Simulation summary

compound  space group  observed  method  remark  result
MnS  P63/mmc  -  PW91  doubtful  electronic density of states near the Fermi level (within about 0.2 eV) 0.404 states/eV per atom
NaInSi2O6 clinopyroxene  -  -  MACE-MPA-0 (machine-learned potential)  -  ΔHf -2.5 eV per atom
trigonal Cd5HgS3Se3  #156  -  r2SCAN meta-GGA  -  calculated band gap 0.6 eV
orthorhombic Cs2PbO3  #36  a = 11.32, b = 7.84, c = 6.05 Å (on the paper's own axes)  DFT (PBE)  -  lattice parameter a 11.59 Å; cell parameter along the b axis 7.877 Å; unit-cell edge length c 6.196 Å; crystal density 6.120 g/cm^3; mean nearest-neighbour (NN) spacing 2.433 Å